* Ti3WC4 (P63/mmc, hexagonal): DFT-r2SCAN computed band gap 0.0 eV
* Cd4SiAs4 (P21, monoclinic): r2SCAN+rVV10 computed band gap 0.2 eV
* BaPt2S3 (P41212, tetragonal): DFT-HSE06 computed band gap 2.1 eV
* Ti3Po2O10 (Pbcn, orthorhombic): DFT-HSE06 computed band gap 3.9 eV
* NdOF (P-62m, hexagonal): DFT-HSE06 (remark: 4f levels left out) computed band gap 4.1 eV
* Ca2Mg2(CN2)N2 (R-3m, rhombohedral): DFT-HSE06 computed band gap 4.1 eV
* AgAuAs2Te2 (P21/c): DFT-HSE06 computed band gap 0.8 eV
* Si2OBr6 (Pa-3, cubic): DFT-HSE06 computed band gap 5.8 eV
* V5S8 (C2/m): DFT-r2SCAN computed band gap 0.2 eV
* Mg3Al2Si6O18 (Cccm, orthorhombic): DFT-r2SCAN computed band gap 5.2 eV
* delafossite AgInO2 (R-3m): DFT-HSE06 computed band gap 1.6 eV [experiment: band gap 2.05 eV (3-layer polytype, powder, diffuse reflectance)]
* BeTi(BO3)2 (R-3, rhombohedral): DFT-r2SCAN computed band gap 2.9 eV